At the vdW-DF level, HfTaS2Te2 (space group P3m1) shows an average DOS within approximately ±0.2 eV of the Fermi level of 0.564 states/eV per atom.
According to r2SCAN meta-GGA, Pb3SnO (space group #221) has an average DOS within approximately ±0.2 eV of the Fermi level of 0.197 states/eV per atom.
According to GGA-PBEsol, Mg6Ir2Ag (space group P-3m1) has a volume of 17 Å³ per atom.
According to r2SCAN meta-GGA, Pb2HgSeTe2 (space group #139) has an average DOS within approximately ±0.2 eV of the Fermi level of 0.170 states/eV per atom.
According to PET-OMat-S (machine-learned potential), Y2N3 (space group #164) (remark: doubtful: it relaxed to a cell whose proportions differ from the given one's by over 8%) has a lowest zone-center optical phonon frequency (negative if imaginary) of 148.5 cm⁻¹.
According to WC, Nb3Si5C8 (space group P3m1) (at 8 GPa) has an average DOS within approximately ±0.4 eV of the Fermi level of 0.346 states/eV per atom.
According to r2SCAN meta-GGA, CdSiAs2 (space group #40) has an average DOS within approximately ±0.4 eV of the Fermi level of 0.156 states/eV per atom.
At the HSE06 hybrid DFT level, In3GaGe4O14 (space group #166) shows a calculated energy band gap of 3.0 eV.
According to r2SCAN meta-GGA, Hf2Zr5C3N4 (space group R3m) (at 4 GPa) has a unit-cell parameter a of 3.252 Å, a unit-cell edge length c of 55.77 Å, a calculated density of 8.828 g/cm3, an avg. NN distance r_NN of 2.280 Å, a min. Zr–1NN distance of 2.273 Å and a distance from Zr to its farthest first-shell neighbor of 2.352 Å.
At the PET-OMAD-S (machine-learned potential) level, rocksalt GaN shows a volume of 9 Å³ per atom. Experiment gives GaN (P63mc) a volume of 11.52 Å³/atom (diffraction).
According to r2SCAN meta-GGA, Sr5Se4Te (space group I4/m) has a unit-cell parameter a of 10.06 Å, a unit-cell edge length c of 6.383 Å, a calculated density of 4.528 g/cm3 and an avg. NN distance r_NN of 3.117 Å.
At the DFT-LDA level, NpGa3 (space group #123) (remark: not the ground state) shows an average DOS within approximately ±0.4 eV of the Fermi level of 1.821 states/eV per atom and a highest spin moment of any atom of 3.368 μ_B. As measured, NpGa3 (Pm-3m) has an ordered moment of 1.5 μB (for Np, Mössbauer spectroscopy).
According to N12-SX, MgCdSTe (space group R3m) has a calculated direct gap E_g,dir of 1.279 eV.
At the HSE06 hybrid DFT level, NaP3O8 (space group C2/m) shows a volume of 11 Å³ per atom.
At the r2SCAN meta-GGA level, Zr5CdPb3 (space group #193) ((0001) in-plane biaxial strain of +1%) shows a unit-cell parameter a of 8.967 Å, a unit-cell edge length c of 5.969 Å, a calculated density of 9.509 g/cm3, an avg. NN distance r_NN of 2.980 Å, a min. Cd–1NN distance of 2.928 Å and a distance from Cd to its farthest first-shell neighbor of 2.984 Å.
At the vdW-DF-C09 level, KLi3S2 (space group R-3m) shows a C13 of 6.70 GPa, a C33 of 80.07 GPa, a C44 of 11.45 GPa, an isotropic Poisson ratio (VRH) of 0.289, a speed of sound (longitudinal, polycrystalline) of 5.477 km/s and a polycrystalline transverse sound velocity of 2.981 km/s.
At the DFT-LDA level, Ca2ScAg4Ge3 (space group #115) (in the Ca2ScPd4Ge3 lattice) shows an average DOS within approximately ±0.2 eV of the Fermi level of 0.421 states/eV per atom.
According to PET-OMat-S (machine-learned potential), Ti2Ag5 (space group #139) (-0.75% axial strain in the [100] direction) has a volume of 18 Å³ per atom.
At the PET-OMAD-S (machine-learned potential) level, Ba2Cu2Cd2Te5 (space group #1) (at 1.5 gigapascals) shows a volume of 29 Å³ per atom.
According to MACE-MPA-0 (machine-learned potential), PbGe2Se2Te (space group #156) has a lowest zone-center optical phonon frequency (negative if imaginary) of 39.74 cm⁻¹.
At the r2SCAN meta-GGA level, GeO2 (space group #61) shows a hole effective mass (harmonic mean over directions) of 3.658 m_e.
At the r2SCAN meta-GGA level, Pd8CuAg (space group #83) shows an average DOS within approximately ±0.2 eV of the Fermi level of 1.551 states/eV per atom.
At the GGA-PBEsol level, CaMg2AsSb (space group #156) shows a formation energy of -0.8 eV atom⁻¹.
At the rVV10 level, C11H15AgCl2N2O2 (space group #1) (remark: doubtful: the cell isn't fully relaxed) shows a volume of 10 Å³ per atom.
At the GGA-PBEsol level, Ba2LuBiO6 (space group #12) shows a lowest zone-center optical phonon frequency (negative if imaginary) of 47.45 cm⁻¹.
At the DFT-LDA level, ZnAl4P4S (space group R3m) shows an electron band mass of 0.34 m_e.
At the PET-OMat-S (machine-learned potential) level, Ti3RuCoCu (space group #139) (+1.5% (001) biaxial strain, out-of-plane dimension fixed) shows a strain energy of 6.753 meV per atom and an average in-plane normal stress (+ tensile, − compressive) of 4.972 GPa.
According to GGA-PBEsol, Hf4BP3 (space group #221) (at 3 gigapascals) has an average DOS within approximately ±0.2 eV of the Fermi level of 0.353 states/eV per atom.
At the PET-OMat-S (machine-learned potential) level, ordered SnSe0.75Te0.25 (space group #65) ((010) in-plane biaxial strain of +1.2%) shows a volume of 30 Å³ per atom.
At the MACE-MPA-0 (machine-learned potential) level, Na2PdNiH6 (space group P-3m1) shows a C44 of 3.88 GPa and an isotropic Poisson ratio (VRH) of 0.319.
According to BEEF-vdW, CoNiCl6 (space group R-3m) (remark: doubtful: it includes the strain energy of another functional's geometry) has a formation energy of -0.6 eV atom⁻¹.
According to HSE06 hybrid DFT, NbMn2Ga (space group Fm-3m) (spins ferromagnetic) (remark: doubtful) has a volume of 16 Å³ per atom.